Calculated properties

intermetallic MgNi2 (space group No. 194) by r²SCAN → formation energy -0.16 eV/atom [lab value: MgNi2 (MgNi2 type (C36), P63/mmc): formation enthalpy -55.3 kJ/mol (298 K)]
CdI2-type VI2 (space group No. 164) by r2SCAN+rVV10 → crystal density 5.28 g/cm3, energy relative to competing phases -164 meV/atom, E_coh 3.47 eV/atom [lab value: density 5000 kg/m³ (hexagonal), cohesive energy 3.4 eV per atom (heats of formation)]
strontium mercury fluoride SrHg2F6 (space group No. 71), element: F, temperature: 800, vacancies: 0 by PET-MAD corrected by r2SCAN, by classical dynamics (remark: the mean slope of a curved Arrhenius plot) → F diffusion activation energy Ea (pristine crystal, MD with a DFT-corrected MLIP) 0.51 eV
CdZn4Cl10 (space group R-3m) by r2SCAN+rVV10 → volume per atom 21.6 Å³ per atom
(11-21)-oriented intermetallic LaIr3Al2 surface (space group No. 191) by r²SCAN → r2SCAN molecular adsorption energy of CH4 -0.22 eV, r2SCAN dissociative adsorption energy of CH4 (adjacent fragments) 0.19 eV
tetragonal LaOF (space group No. 129) by r2SCAN+rVV10 → volume per atom 16.0 Å³ per atom [lab value: volume 16.32 Å³/atom (diffraction)]
Ge displaced from its lattice site in Ge strained by +2% by VASP (LDA) → atomic displacement threshold energy (Ed) 6.90 eV, energy barrier for return 0.488 eV, relaxation volume of the pair -0.572 Å3
MgAl6SiC4O4 (space group No. 6) by r²SCAN → volume per atom 11.1 Å³ per atom
tantalum tungsten silicide TaWSi4 (space group No. 65) by r²SCAN → crystal density 9.48 g/cm3, energy relative to competing phases 44 meV/atom, E_coh 6.11 eV/atom, density of states at the Fermi level 0.22 per eV per atom
intermetallic Ni2RuZnGa2 (space group No. 164) by r²SCAN → magnetization M 0.00 Bohr magnetons per atom
intermetallic RhIr3Al4 (space group No. 139) by r²SCAN → volume per atom 13.4 Å³ per atom
Ba2GaSbO6 (space group Fm-3m) by r²SCAN → volume per atom 13.1 Å³ per atom
Cd displaced from its lattice site in GaSb at −2.5% strain by VASP (LDA) → atomic displacement threshold energy (Ed) 6.78 eV, minimum electron energy for atomic displacement 274 keV, energy barrier for return 0.312 eV, relaxation volume of the pair -19.4 Å3
Sn3Sb2Se6 (space group No. 62) by r²SCAN → formation energy -0.36 eV/atom
scheelite-type BaWO4 (space group No. 88) by PBEsol → magnetization M 0.00 Bohr magnetons per atom
Li2BeS2 (space group P-4m2), P on S's site by r2SCAN+rVV10, against HSE06's band edges → donor depth below Ec 2.57 eV, dopant acceptor level above the valence band maximum 1.53 eV, depth of the defect's deepest level from the nearer band edge 1.53 eV